DFT results

LiInBr2I2 in P2/m, +2% biaxial strain in the (100) plane by HSE06@PBE -> calculated minimum vertical band gap 2.616 eV
CaIn2Si2O8 in P-3c1, No. 165 by GGA-PBE -> calculated minimum vertical band gap 2.728 eV
Cu2Ga2S3Se in C2, on the lattice of Cu2In2S3Se by PBE+D4 (remark: doubtful: the gap is so narrow that the bands may be crossed or inverted) -> calculated minimum vertical band gap 0.074 eV; vs measured: unstrained CuGaS1.5Se0.5 (alloy, I-42d): band gap 2.29 eV (experimental value quoted from Samanta)
Ba2ZrTiO6 in P4/mmm, No. 123, applied [100]–[001] shear of +1.2% by GGA-PBEsol -> calculated minimum vertical band gap 1.989 eV